DFT results

According to TASK, InHgCsCl6 (P312, #149) has a CBM effective mass of 1.81 m_e.
According to DFT (r2SCAN), HgCa2O3 (P-3m1, #164) has a volume per atom of 14.1 Å^3/atom.
According to PET-OMAD-S (machine-learned potential), ZnCa2Te3 (Immm, #71) has a compression modulus of 45 GPa.
At the vdW-DF2 level, Sc2Sr2O5 (P4/mmm, #123) (uniaxial strain ε = -3% along [100]) shows an E(ε) − E(0) of 0.167 meV/atom and a uniaxial stress (tension positive) of -0.303 GPa.
According to DFT (r2SCAN), Hf6CoSe2 (P-62m) has a DOS near EF (about ±0.2 eV) of 0.486 states/eV per atom.
According to DFT-PBEsol, Cd4SnTe5 (R3m, #160) has a volume per atom of 36.1 Å^3/atom.
According to BLYP, delta-Al3Pd2 (P-3m1, #164) (under +2.25% shear between [0001] and [11-20]) has a DOS near EF (about ±0.2 eV) of 0.232 states/eV per atom.
At the optB86b-vdW level, Ti3Se2Te4 (P-6m2, #187) shows a DOS near EF (about ±0.2 eV) of 0.613 states/eV per atom.
According to HSE06+D3(BJ), InSb4Te7 (P-3m1, #164) (biaxially strained by +1.6% in the (0001) plane) has a calculated band gap Eg of 0.00 eV.
At the MACE-MPA-0 (machine-learned potential) level, Cu2VSc8 (C2/m, #12) shows a compression modulus of 67 GPa.
At the DFT (r2SCAN) level, CuCoRhF6 (P312) (spins up-up-down) shows a maximum spin magnetic moment on a single atom of 2.673 μB.
At the r²SCAN+rVV10 level, C8H18N2Se4 (C2/m) (on the lattice of C8H18N2S4) shows a reciprocal of the direction-averaged inverse hole effective mass of 2.926 m_e.
At the DFT (LDA) level, TaPb2ScO6 (P21/c, #14) shows a calculated band gap Eg of 2.46 eV.
At the MACE-MPA-0 (machine-learned potential) level, Cu4MoTi5 (P4/mmm, #123) (remark: without LO-TO splitting) shows a top zone-centre optical mode of 231 1/cm.
At the r²SCAN+rVV10 level, Zr4N3O (Cmmm, #65) shows a DOS near EF (about ±0.2 eV) of 0.347 states/eV per atom.
At the DFT (r2SCAN) level, Tl2AuTi (P4/mmm, #123) shows a DOS near EF (about ±0.2 eV) of 0.556 states/eV per atom and a mean Fermi velocity ⟨vF⟩ of 4.286 10⁵ m/s.
At the DFT (LDA) level, mercury(II) telluride (F-43m, #216) shows a volume per atom of 33.6 Å^3/atom. In the lab, it shows a volume of 33.50 Å³/atom (diffraction).
According to DFT (r2SCAN), VKCl6 (F-43m, #216) (uniaxial strain ε = +2% along [111]) has an E(ε) − E(0) of 0.358 meV/atom and a uniaxial stress (tension positive) of 0.294 GPa.
According to RPA@r²SCAN, Al4Co2CuRu (I4/mmm, #139) has a formation energy of -0.49 eV atom⁻¹.
At the DFT-PBEsol level, Ni3PtS6 (R3, #146) shows a formation energy of -0.37 eV atom⁻¹.
At the MS-PBEl level, elemental ruthenium shows a DOS near EF (about ±0.2 eV) of 0.750 states/eV per atom and a mean Fermi velocity ⟨vF⟩ of 7.081 10⁵ m/s.
According to WC, NbTaMn (P3m1, #156) has a DOS near EF (about ±0.2 eV) of 0.734 states/eV per atom and a mean Fermi velocity ⟨vF⟩ of 4.467 10⁵ m/s.
According to r²SCAN+D3(BJ), TaB2F8 (C2/m, #12) has an average Ta-site bond length (6 nearest neighbors) of 2.206 Å.
According to HSE12s, barium iron tantalate (P4/mmm, #123) (biaxially strained by +1.6% in the (001) plane) (remark: not the ground state) has a maximum spin magnetic moment on a single atom of 4.347 μB.
At the vdW-DF-cx level, ordered SnS0.8Se1.2 (P3m1, #156) shows a calculated band gap Eg of 0.61 eV. In experiments on SnS0.8Se1.2 (alloy, P-3m1), the band gap is 1.53 eV (300 K, piezoreflectance).
According to hybrid DFT (HSE06), NbLu2LiO6 (P21/c, #14) has a calculated band gap Eg of 5.25 eV.
According to PET-MAD-S 1.6+D3(BJ) (machine-learned potential), AlSeF (P-1) has a volume per atom of 19.0 Å^3/atom.
At the PET-OMAD-S (machine-learned potential) level, Al4Ga2N3As3 (Cm, #8) (remark: doubtful: this method may have relaxed the cell to another structure than the given one) shows a volume per atom of 16.5 Å^3/atom.
At the rev-vdW-DF2 level, C8H6N2O2Se4 (P-1, #2) (remark: doubtful) shows a CBM effective mass of 0.64 m_e.
At the DFT (r2SCAN) level, AuCuAgI2Br2 (C2, #5) shows a calculated band gap Eg of 0.00 eV.
According to DFT (LDA), VNbBr6 (Fm-3m, #225) (P = 3 GPa) has a net spin moment of 0.24 μ_B/atom.
At the MACE-MPA-0 (machine-learned potential) level, Al3InBAs5 (R3m, #160) (under +0.75% shear between [11-20] and [1-100]) shows an E(ε) − E(0) of 0.124 meV/atom and a tangential stress of 0.232 GPa.